At the r2SCAN+rVV10 level, HfGe3O8 (space group Cmmm) shows a calculated lowest direct band-gap energy E_dir of 2.600 eV.
At the LDA (VWN) level, the zirconium platinum sulfide ZrPtS4 (space group P2/m) (-4.5% biaxial strain in (100), no Poisson relaxation) shows a calculated lowest direct band-gap energy E_dir of 0.386 eV.
At the DFT-PBE level, InAlMgO4 (space group R3m) (+3% shear strain between [11-20] and [0001]) shows a calculated lowest direct band-gap energy E_dir of 2.671 eV.
According to GLLB-SC, GeSiO4 (space group Fmmm) (at 8 GPa) has a calculated lowest direct band-gap energy E_dir of 8.175 eV.
At the GW (G₀W₀@PBE) level, cubic perovskite LaScO3 (space group Pm-3m) shows a calculated lowest direct band-gap energy E_dir of 3.826 eV. Experiment gives LaScO3 (Pnma) a band gap of 6.0 eV (onset of optical conductivity).
At the DFT-PBE level, the magnesium cadmium sulfide Mg3CdS4 (space group P-6m2) (keeping the Mg3ZnS4 lattice) shows a calculated lowest direct band-gap energy E_dir of 2.054 eV.
According to r2SCANh, cubic SrTiO3 (space group Pm-3m) (+1.5% biaxial strain in the (001) plane, other dimensions held) has a calculated lowest direct band-gap energy E_dir of 3.226 eV. In the lab, unstrained SrTiO3 (perovskite, Pm-3m) shows a smallest direct gap of 3.75 eV (ellipsometry).
At the DFT-HSE06 level, the potassium sodium bromide K2Na3Br5 (space group I4/mmm) shows a calculated lowest direct band-gap energy E_dir of 5.327 eV.
At the DFT-PBE level, Al2AsSb (space group P3m1) (keeping the Ga2AsSb lattice) shows a calculated lowest direct band-gap energy E_dir of 0.258 eV.
According to DFT-PBE, ScBiO3 (space group R3c) has a calculated lowest direct band-gap energy E_dir of 3.222 eV.
At the DFT-HSE06 level, the calcium lead tin oxide CaPb2Sn3O9 (space group P4mm) shows a calculated lowest direct band-gap energy E_dir of 3.586 eV.
According to GW (G₀W₀@PBE), lead metastannate (space group P4mm) has a calculated lowest direct band-gap energy E_dir of 3.328 eV. Experimentally, PbSnO3 (Fd-3m) has a band gap of 2.8 eV (powder, UV-vis diffuse reflectance).
According to HSE03, the barium scandium tantalum oxide Ba2ScTaO6 (space group P4/mmm) has a calculated lowest direct band-gap energy E_dir of 2.264 eV. Measurements on Ba2ScTaO6 (Fm-3m) find a band gap of 4.66 eV (powder, diffuse reflectance).
According to PW91, the magnesium scandium hafnium oxide MgSc6HfO12 (space group C2) (-0.5% (001) biaxial strain) has a calculated lowest direct band-gap energy E_dir of 4.026 eV.
According to PBE0@PBE, ferroelectric sodium nitrite has a calculated lowest direct band-gap energy E_dir of 5.388 eV. In the lab, it shows an optical gap of 3.22 eV (77 K, optical absorption onset).
At the DFT-HSE06 level, rhombohedral BaTiO3 (space group R3m) (+1% uniaxial strain along [0001]) shows a calculated lowest direct band-gap energy E_dir of 4.588 eV. As measured, unstrained BaTiO3 (P4mm) has a smallest direct gap of 3.05 eV (298 K, optical absorption).
According to DFT-HSE06, the strontium titanium zirconium oxide Sr2TiZrO6 (space group P4/mmm) has a calculated lowest direct band-gap energy E_dir of 3.984 eV.
According to LDA (VWN), ruthenium monosilicide (space group P2_13) (keeping the CoSi lattice) has a calculated lowest direct band-gap energy E_dir of 0.265 eV.
According to DFT-PBE, Mo2S3Se (space group P3m1) (under uniaxial strain of +3% in the [1-100] direction) has a calculated lowest direct band-gap energy E_dir of 1.157 eV.
At the B3LYP level, Nb3SeI7 (space group P6_3mc) (pressure: 2 GPa) shows a calculated lowest direct band-gap energy E_dir of 1.698 eV.
At the HSE06@PBE level, the barium hafnium oxide Ba2HfO4 (space group I4/mmm) shows a calculated lowest direct band-gap energy E_dir of 5.184 eV.
According to SCAN, the magnesium tin oxide MgSn3O4 (space group P4mm) (pressure: 0.5 GPa) has a calculated lowest direct band-gap energy E_dir of 2.079 eV.
According to PBEsol0, YNaAsBr (space group R3m) (pressure: 4 GPa) has a calculated lowest direct band-gap energy E_dir of 3.279 eV.
At the HSEsol level, the copper indium aluminum oxide Cu3In2AlO6 (space group P-3m1) shows a calculated lowest direct band-gap energy E_dir of 2.902 eV.